Simulation summary

According to rVV10, Ca2Pd2CoNiP4 in C222 has a magnetic moment per atom of 0.10 μ_B/atom. At the PET-OMat-S (machine-learned potential) level, beta-CuPd shows a volume of 13.6 Å³ per atom. Experiment gives CuPd (Pm-3m) a volume of 13.34 Å³/atom (diffraction). According to HSE06, δ-SnAu in P63/mmc (remark: doubtful: it includes the strain energy of another functional's geometry) has a formation enthalpy of -0.14 eV per atom. Experiment gives it a formation enthalpy of -30.5 kJ/mol (hexagonal, 298 K). At the SevenNet-0 (machine-learned potential) level, monoclinic Cu2Ge4Sb5As in Cm shows a lowest q = 0 optical phonon frequency ν_opt (minus sign if imaginary) of 32.53 cm-1. At the HSE06 level, Al4P2AsSb in I-4 shows a formation enthalpy of -0.56 eV per atom. At the GFN1-xTB (tight binding) level, orthorhombic B4P3N in Imm2 ((010) biaxial strain, ε = +1%) shows a volume of 14.3 Å³ per atom. At the GGA-PBEsol level, hexagonal InSc4B2S in P-6m2 shows a lowest q = 0 optical phonon frequency ν_opt (minus sign if imaginary) of 64.37 cm-1, a phonon-induced electrical resistivity parallel to the basal plane at room temperature of 43.22 uOhm cm, an e-ph resistivity at room temperature (I ∥ c) of 6277 uOhm cm, a λ of 1.016 and an electronic mean free path ℓ at room temperature of 3.574 nm. At the PET-MAD-S 1.6+D3(BJ) (machine-learned potential) level, PbTi2O5 in Pmmn (at 6 GPa) shows a volume of 11.4 Å³ per atom. At the GGA-PBEsol level, tetragonal GaIr2Ti in I4/mmm shows a C13 of 195.4 GPa, a C33 of 372.4 GPa, a C44 of 118.8 GPa, a VRH Poisson's ratio of 0.307, a vL (polycrystal) of 5.246 km/s and a transverse elastic wave velocity in the polycrystal of 2.770 km/s. At the rVV10 level, Ti2HgCl4 in C2/m (at 2 GPa) shows a lowest q = 0 optical phonon frequency ν_opt (minus sign if imaginary) of 17.87 cm-1. At the HSE06 level, orthorhombic InBaSb in Cmc21 shows a calculated energy band gap of 0.38 eV. According to GGA-PBEsol, BaMoPO6 in P312 (remark: not the ground state; without LO-TO splitting) has a maximum zone-center phonon frequency (no LO-TO splitting) of 769 cm-1. According to GAM, ZrTi2N3 in P-6m2 has a formation enthalpy of -0.94 eV per atom. At the HSE06 level, trigonal Nb5TaS6 in P-31m ((0001) biaxial strain, ε = +3%) (remark: doubtful) shows a strain energy Es of 26.67 meV atom⁻¹. According to r²SCAN, rhombohedral Al4InP4As in R3m has a lowest q = 0 optical phonon frequency ν_opt (minus sign if imaginary) of 51.85 cm-1. According to GGA-PBEsol, cubic Pd7Ti in Fm-3m ((001) biaxial strain, ε = +3%) (remark: without LO-TO splitting) has a maximum zone-center phonon frequency (no LO-TO splitting) of 234 cm-1.